First-principles data

GaAl<sub>2</sub>P<sub>3</sub> [P3m1, No. 156], at 1.5 GPa | PBEsol | volume: 20.0 Å³ per atom
TiPd<sub>3</sub>Zn<sub>2</sub> [P4/mmm, No. 123] | vdW-DF-C09 | density of states N(E) averaged over approximately E<sub>F</sub> ± 0.4 eV: 0.549 states/eV per atom | highest spin moment of any atom: 0.046 μ_B
MgZn4O5 [C2/m] | PBEsol | electron effective mass m*: 0.22 m_0
Na<sub>3</sub>AuO [Pm-3m, No. 221] | PBEsol+D3(BJ) | calculated minimum vertical band gap: 0.982 eV
ordered LiLuS<sub>0.5</sub>Te<sub>1.5</sub> [C2, No. 5] | PBEsol (remark: doubtful) | hole eff. mass (directional harmonic avg.): 1.637 m_0
Hg<sub>3</sub>PbS<sub>4</sub> [P-43m, No. 215] | TPSS (remark: doubtful: the cell and its end members may not have kept one structure) | ΔH<sub>mix</sub> relative to HgS (F-43m) and PbS (F-43m): 17.32 meV atom⁻¹
Fe<sub>9</sub>SnSi<sub>2</sub> [Immm, No. 71] | PBEsol | formation enthalpy: -0.21 eV atom⁻¹
NbRuCuAl [F-43m, No. 216] | r²SCAN | lowest optical phonon frequency at Γ (imaginary shown as negative): 125.7 cm^-1
BaSr<sub>2</sub>SnN [P4/mmm, No. 123] | MACE-MPA-0 (machine-learned potential) | volume: 31.9 Å³ per atom
ordered Sr<sub>0.8</sub>Ca<sub>0.2</sub>O [I4/m, No. 87] | PBEsol | static dielectric constant: 22.8
Ag<sub>2</sub>TiInO<sub>4</sub> [C2/m, No. 12] | HISS (remark: not the ground state; doubtful) | calculated band gap: 1.78 eV
Pb3Sn2S2Se3 [R3m] | r²SCAN (remark: doubtful) | mean NN distance: 2.987 Å
MgZrAuZn [F-43m, No. 216] | HSE06 | calculated band gap: 0.00 eV
PdO2 [P-3m1] | SCAN+rVV10 | calculated band gap: 1.23 eV
2H delafossite CuAlO<sub>2</sub>, +1.6% (10-10) biaxial strain | PBEsol | volume: 10.2 Å³ per atom; vs measured: unstrained CuAlO2 (P63/mmc): volume = 9.99 Å³/atom (diffraction)
Cd6S3Se2Te [P3m1] | MACE-MPA-0 (machine-learned potential) | G<sub>H</sub>: 13.59 GPa | Hill-averaged Young's modulus: 36.80 GPa | single-crystal elastic constant C11: 59.48 GPa | single-crystal elastic constant C12: 34.87 GPa | single-crystal elastic constant C13: 29.01 GPa | single-crystal elastic constant C33: 73.59 GPa
TlMgRhI<sub>6</sub> [P312, No. 149] | PET-MAD-S 1.6 (machine-learned potential) | lowest optical phonon frequency at Γ (imaginary shown as negative): 21.75 cm^-1
MoB3 [R-3m] | HSE12s (remark: without LO-TO splitting) | highest-frequency Γ mode without LO–TO splitting: 995 cm^-1
ZrTi<sub>2</sub>N<sub>3</sub> [P-6m2, No. 187] | PBEsol | bulk modulus: 278 GPa
ordered MgS<sub>0.25</sub>Se<sub>0.25</sub>Te<sub>0.5</sub> [R3m, No. 160] | r²SCAN | calculated band gap: 2.21 eV
Au<sub>3</sub>BiS<sub>4</sub> [I-42m, No. 121] | r²SCAN+SOC | volume: 24.2 Å³ per atom
TaZrC [P3m1, No. 156] | PET-OMAD-S (machine-learned potential) | volume: 15.0 Å³ per atom
Rb<sub>2</sub>TlPO<sub>4</sub> [I-42m, No. 121] | SevenNet-l3i5+D3(BJ) (machine-learned potential) | formation enthalpy: -1.94 eV atom⁻¹
Sc<sub>2</sub>CdGa [Immm, No. 71] | HSE06 | volume: 20.3 Å³ per atom